When Cd2ZnSeTe2 in Imm2 is calculated with PBEsol (remark: doubtful: it includes the strain energy of another functional's geometry), the E_form is -0.4 eV/atom.
When a neutral mercury vacancy (next to 1 Se and 3 Te) in CdHg2SeTe2 in P3m1 (24-atom cell) is calculated with r2SCAN (remark: doubtful: the moment doesn't fit the electron count, so bands are partly filled on this k-mesh), the net spin magnetic moment per cell is 0.778 μ_B and the largest single-site spin moment (m_max) is 0.069 μ_B.
When a cobalt atom occupying a silicon lattice site (site 4 of 5) in SnSi13 in R3 (1 in 26) is calculated with PBEsol, the substitution energy E_sub is 1.5 eV.
When CdZrO3 in R32 is calculated with PBEsol, the bulk modulus B0 is 151 GPa.
When the (0 1 0) face of In2GaAs2Sb in Cm (8.6 Å film) is calculated with PBEsol, the ionization energy is 4.8 eV.
We ran CHGNet 0.3.0 (machine-learned potential) on cubic GaN and found that its V/N is 12 Å^3/atom. Measurements on GaN (P63mc) find a volume of 11.52 Å³/atom (diffraction).
When ScBi2FeO6 in R3 is calculated with PBE, the largest single-site spin moment (m_max) is 3.951 μ_B.
When Al2NP in R-3m is calculated with PET-OMAD-S (machine-learned potential) (remark: without LO-TO splitting), the maximum zone-center phonon frequency (no LO-TO splitting) is 494 cm-1.
We ran PBEsol on a neutral Zn vacancy in CdZnS2 in R3m (28-atom cell) (remark: doubtful: the moment doesn't fit the electron count, so bands are partly filled on this k-mesh) and found that its net spin magnetic moment per cell is 0.560 μ_B and its largest single-site spin moment (m_max) is 0.061 μ_B.
When a neutral silicon vacancy (site 1 of 9) in Si3C in P3m1 (36-atom cell, C-rich) is calculated with LDA (remark: doubtful: it includes the strain energy of another functional's geometry), the formation enthalpy is 0.2 eV.
When the (10-10) face of 4H-SiC (8.0 Å film, hydrogen-capped) is calculated with PBE+D3(BJ), the ionization energy is 4.9 eV.
We ran PBE0@PBE on a (0001) film of SiO2 (about 9 Å thick) and found that its calculated smallest direct gap is 6.313 eV.